First-principles data

When monoclinic ordered Zr₀.₅Ti₀.₅Te₂Br₂ [#5] is calculated with BEEF-vdW, the mean atomic volume is 33.0 Å³/atom. We ran r²SCAN on cubic TiFeCoIn [#216] and found that its C44 is 110.2 GPa, its ν (Hill average) is 0.263, its polycrystalline longitudinal sound velocity is 6.205 km/s, its S-wave velocity of the polycrystalline material is 3.518 km/s and its Debye temperature from elastic constants is 488.3 K. We ran HSEsol on tetragonal Ba₄MnZn₃Ge₄ [#121] and found that its DOS within ~0.4 eV of EF is 0.126 states/eV per atom, its spin polarization P close to the Fermi level is 20.78 % and its maximum local spin moment is 4.395 μB. We ran SOGGA on cubic ordered Mg₀.₇₅Cd₀.₂₅ [#225] and found that its wavenumber of the lowest-lying optical phonon at the Brillouin zone centre (negative if imaginary) is 116.5 1/cm. When orthorhombic LuTaN₂O [#26] is calculated with r²SCAN, the harmonic mean of the directional hole effective masses is 0.673 mₑ. When NaLiCuPS4 [I-4] (+0.8% biaxial strain in the (001) plane) is calculated with r²SCAN, the lattice strain perpendicular to the (001) planes is -1.491 %. We ran r²SCAN on V5Pd [P4/mmm] and found that its DOS within ~0.2 eV of EF is 1.009 states/eV per atom, its G_VRH is 33.99 GPa, its Young's modulus E in the Hill approximation is 96.47 GPa, its C11 is 285.2 GPa, its C12 is 165.1 GPa and its C13 is 147.9 GPa. When Ba2Tl2O5 [Ima2] (-1.2% biaxial strain in the (001) plane) is calculated with r2SCAN+SOC, the mean atomic volume is 18.0 Å³/atom. As measured, unstrained Ba2Tl2O5 (Pnma) has a volume of 18.17 Å³/atom (diffraction). When tetragonal ordered MgSe₀.₅Te₀.₅ [#123] is calculated with GGA-PBEsol, the wavenumber of the lowest-lying optical phonon at the Brillouin zone centre (negative if imaginary) is 36.63 1/cm. When paramontroseite VO₂ (+2% biaxial strain in the (001) plane, other dimensions held) is calculated with PBEsol+U, the net spin moment is 0.33 μ_B/atom. When tetragonal Hf₂TiCN₂ [#139] is calculated with PET-OMat-S (machine-learned potential), the mean atomic volume is 11.3 Å³/atom. When monoclinic AgBTe₂ [#9] (at 4 GPa) is calculated with TASK (remark: doubtful: so small a gap may close between the k-points), the calculated E_gap is 0.02 eV. When trigonal Rh₂In₂Sn [#164] is calculated with GGA-PBEsol, the electrical resistivity at 300 K is 11.4 micro-ohm cm. We ran PET-OMAD-S+D3(BJ) (machine-learned potential) on orthorhombic Bi₂SiO₅ [#36] (-2% uniaxial strain along [100]) and found that its ΔE vs. the undeformed cell is 1.617 meV/atom and its stress along the uniaxial loading direction (positive for tension) is -1.882 GPa. When rhombohedral Hf₂Mn₃Ga [#166] (+1% biaxial strain in the (0001) plane, other dimensions held) is calculated with HSE (remark: without LO-TO splitting), the top zone-centre optical mode is 324 1/cm. We ran MACE-MPA-0+D3(BJ) (machine-learned potential) on Te4O9 [R-3] and found that its formation enthalpy is -1.23 eV/atom. When monoclinic In₄SnO₈ [#12] (-0.8% uniaxial strain along [001]) is calculated with r2SCAN+rVV10, the mean atomic volume is 13.7 Å³/atom. We ran r2SCAN+D3(BJ) on hexagonal ScLuO₃ [#187] and found that its calculated Eg (direct) is 2.448 eV. We ran LDA on orthorhombic Ag₃AuCu₂Sn₂ [#38] and found that its formation enthalpy is 0.01 eV/atom. When orthorhombic NaO [#71] is calculated with LDA, the me* is 0.73 mₑ. When tetragonal Ag₅PdSn₂ [#139] is calculated with PET-OMAD-S (machine-learned potential), the mean atomic volume is 17.7 Å³/atom. When orthorhombic NbV₃C₄ [#47] is calculated with LDA, the DOS within ~0.2 eV of EF is 0.522 states/eV per atom. When cubic Nb₂CrRu [#225] is calculated with vdW-DF-C09, the mean atomic volume is 15.0 Å³/atom. When orthorhombic MoCo [#51] is calculated with optB88-vdW, the mean atomic volume is 12.9 Å³/atom. We ran PET-OMat-S (machine-learned potential) on wurtzite BAs (+1% biaxial strain in the (10-10) plane) and found that its ΔE vs. the undeformed cell is 2.774 meV/atom and its mean in-plane stress σ∥ (positive = tensile) is 3.139 GPa. We ran GGA-PBEsol on rhombohedral CaC₆ and found that its DOS within ~0.2 eV of EF is 0.205 states/eV per atom. When delafossite CuInO₂ [#166] (+2.4% shear strain between [11-20] and [1-100]) is calculated with r²SCAN, the calculated Eg (direct) is 1.172 eV. We ran LDA on Be3Cd3SeTe5 [P3m1] and found that its formation enthalpy is -0.28 eV/atom. We ran SevenNet-l3i5 (machine-learned potential) on triclinic ordered In₀.₅Al₀.₂₅Ga₀.₂₅Se [#1] and found that its bulk modulus B is 20 GPa. When tetragonal BaAg₂Sn₂ [#139] (-1.5% biaxial strain in the (100) plane) is calculated with GGA-PBEsol (remark: without LO-TO splitting), the top zone-centre optical mode is 168 1/cm. When trigonal CaMg₅As₄ [#164] (-4.5% biaxial strain in the (10-10) plane) is calculated with r²SCAN, the ΔE vs. the undeformed cell is 32.16 meV/atom and the mean in-plane stress σ∥ (positive = tensile) is -5.502 GPa. When tetragonal V₄IrAu [#123] is calculated with r²SCAN (remark: without LO-TO splitting), the top zone-centre optical mode is 291 1/cm.